Calculated properties

crystal & symmetry & system & theory & bulk modulus B$_{0}$ [GPa] & experimental value \\
\hline
Lu3Ru2Zn4 & C2/m & on the lattice of La3Ru2Zn4 & PET-OMat-S (machine-learned potential) & 22 & - \\
La$_{3}$ScBiSb$_{3}$ & Amm2, orthorhombic & - & PET-OMat-S (machine-learned potential) & 52 & - \\
Co$_{2}$NiIn$_{2}$ & R3m, rhombohedral & - & r2SCAN & 117 & - \\
Pt$_{8}$Cu & I4/mmm, tetragonal & - & r2SCAN & 261 & - \\
Co2AlSi & Fm-3m & spins ferromagnetic & r2SCAN & 221 & - \\
Ta$_{3}$Cr$_{2}$Mo$_{4}$ & P$\bar{3}$m1, trigonal & - & MACE-MPA-0 (machine-learned potential) & 279 & - \\
PtPd$_{2}$Cu & P4/mmm, tetragonal & - & LDA & 237 & - \\
chalcopyrite CuGaS2 & I-42d & - & PBEsol & 87 & bulk modulus = 96 GPa \\